Task: estimate the vdW-DF result for O2SrZn (R-3m) (biaxially strained by +1% in the (10-10) plane).
Answer: V/N 20.1 Å³ per atom
As measured, unstrained O2SrZn (Pnma) has a volume of 13.90 Å³/atom (diffraction).

Q: What does LDA give for ordered BaSe0.75Te0.25 (Pmmm)?
A: The V/N is 35.8 Å³ per atom.

Task: estimate the MACE-MPA-0+D3(BJ) (machine-learned potential) result for Ba2O6SeZn (Fm-3m).
Answer: V/N 13.0 Å³ per atom

Task: estimate the PBEsol result for In2Ga3Sb5 (R3m).
Answer: V/N 31.0 Å³ per atom

Task: estimate the PBEsol+D3(BJ) result for In3GaTeSeS2 (Cm).
Answer: V/N 26.9 Å³ per atom

Task: estimate the HSE06 result for HfNbZnC (P-3m1).
Answer: V/N 15.6 Å³ per atom

Task: estimate the PET-OMat-S (machine-learned potential) result for LiTe2Y (P3m1).
Answer: V/N 31.6 Å³ per atom

Q: What does mBEEF give for AuCa2CuO4 (P4/mmm)?
A: The V/N is 14.3 Å³ per atom.

Task: estimate the HISS result for GeK2MgTe4 (I-42m).
Answer: V/N 33.6 Å³ per atom

Q: What does PET-MAD-S 1.6 (machine-learned potential) give for Ba2Zn2SiAl (P-6m2)?
A: The V/N is 28.2 Å³ per atom.

Task: estimate the PBEsol result for ZnTlAlSe3Te (P1).
Answer: V/N 27.0 Å³ per atom

Q: What does HISS give for AgCl6Ta (R-3) (0.5 GPa)?
A: The V/N is 25.4 Å³ per atom.

Q: What does PET-OMAD-S (machine-learned potential) give for GaZnZr4 (I422) (remark: doubtful: it relaxed to a cell whose proportions differ from the given one's by over 8%)?
A: The V/N is 19.5 Å³ per atom.

Task: estimate the r2SCAN result for MoTaTiW (P4mm).
Answer: V/N 16.3 Å³ per atom

Task: estimate the SevenNet-0 (machine-learned potential) result for As3Ga3InN (Pm) (biaxially strained by +2% in the (010) plane).
Answer: V/N 22.3 Å³ per atom

Task: estimate the HSE06 result for Al5Y4Zr (P4/mmm).
Answer: V/N 22.4 Å³ per atom

Task: estimate the LDA result for Ba2Cl2S (P-3m1).
Answer: V/N 30.5 Å³ per atom

Task: estimate the rVV10 result for Mo3S7SnTe (P3m1).
Answer: V/N 20.5 Å³ per atom

Q: What does rVV10 give for ordered GaTe0.5S0.5 (P63mc) (2 GPa)?
A: The V/N is 25.5 Å³ per atom.

Task: estimate the r2SCAN result for Ga3AlSb4 (Amm2) (-1.2% uniaxial strain along [001]).
Answer: V/N 28.9 Å³ per atom

Task: estimate the PET-OMat-S+D3(BJ) (machine-learned potential) result for B7N5P2 (I-4m2) (at 10 GPa).
Answer: V/N 7.0 Å³ per atom

Q: What does r²SCAN0 give for Cu2HgSnTe4 (I-42m) (biaxially strained by +1.5% in the (001) plane)?
A: The V/N is 30.3 Å³ per atom.

Task: estimate the r2SCAN result for Al2BeSe2Te2 (P1).
Answer: V/N 25.8 Å³ per atom

Q: What does PET-OMAD-S (machine-learned potential) give for BBiSi2 (I-42d)?
A: The V/N is 19.1 Å³ per atom.

Task: estimate the r²SCAN+D3(BJ)-ATM result for Hg2Cu3S3Te2 (R3m).
Answer: V/N 22.7 Å³ per atom

Task: estimate the vdW-DF3-opt2 result for H6NaRuY (F-43m) (biaxially strained by -2.4% in the (111) plane).
Answer: V/N 9.1 Å³ per atom

Task: estimate the r2SCAN result for BaSr5SPo3Te2 (Cm).
Answer: V/N 38.1 Å³ per atom

Task: estimate the r²SCAN0 result for InSbTeO6 (P312).
Answer: V/N 16.3 Å³ per atom

Q: What does N12 give for Ba2Zn3Sn (Pmm2)?
A: The V/N is 29.5 Å³ per atom.

Q: What does GFN1-xTB (tight binding) give for ordered Si0.5Sn0.5 (P63mc) (biaxially strained by +1% in the (0001) plane)?
A: The V/N is 27.8 Å³ per atom.

Q: What does HSE06 give for Ag3LaSi (I4mm)?
A: The V/N is 21.5 Å³ per atom.

Q: What does r2SCAN give for ordered Sr0.75Ca0.25Ag2 (Cm)?
A: The V/N is 24.9 Å³ per atom.